compound; symmetry; method; result; experimental value
Be3BC; R-3m; r2SCAN+rVV10; magnetic moment 0.00 μB per atom; -
Eu(OH)Cl; P63mc; PBE; "largest atomic moment 6.69 μB; magnetisation 1.10 T; lead of parallel spins over the best other order 2 meV per magnetic atom"; -
F6PaTl; Fm-3m, No. 225; HSE06; computed least direct gap 4.83 eV; -
NaFe4S2; P42/mnm; r2SCAN; formation energy -0.28 eV per atom; -
LaIrI; P4/nmm; r2SCAN; "density 8.25 g/cm³; energy above competing phases 218 meV/atom; cohesive energy 5.19 eV/atom; states at Fermi level 0.46 per eV per atom"; -
orthorhombic CsPbBr3; Pnma; PBE; formation energy -1.33 eV per atom; -
La2ZnTiO6; I4/m; r2SCAN; volume 12.2 Å³ per atom; La2ZnTiO6 (P21/c): volume 12.33 Å³/atom (diffraction)
CuK3O2; P42/mnm, No. 136; r2SCAN; "density 2.81 g/cm³; energy above competing phases 9 meV/atom; cohesive energy 3.21 eV/atom"; -